Experiment gives AuSn4 (Aea2) a volume of 24.84 Å³/atom (diffraction). We ran GGA-PBEsol on eta-AuSn4 (Ccce, orthorhombic) and found that its volume is 25 Å³ per atom. In the lab, TiO2 (P42/mnm) shows a volume of 10.41 Å³/atom (diffraction). When titanium dioxide-II is calculated with GGA-PBEsol, the volume is 10 Å³ per atom. When GaAlNAs (R3m, rhombohedral) is calculated with GGA-PBEsol, the volume is 17 Å³ per atom. We ran GGA-PBE on Si3P4 (P63/m, hexagonal) and found that its volume is 22 Å³ per atom.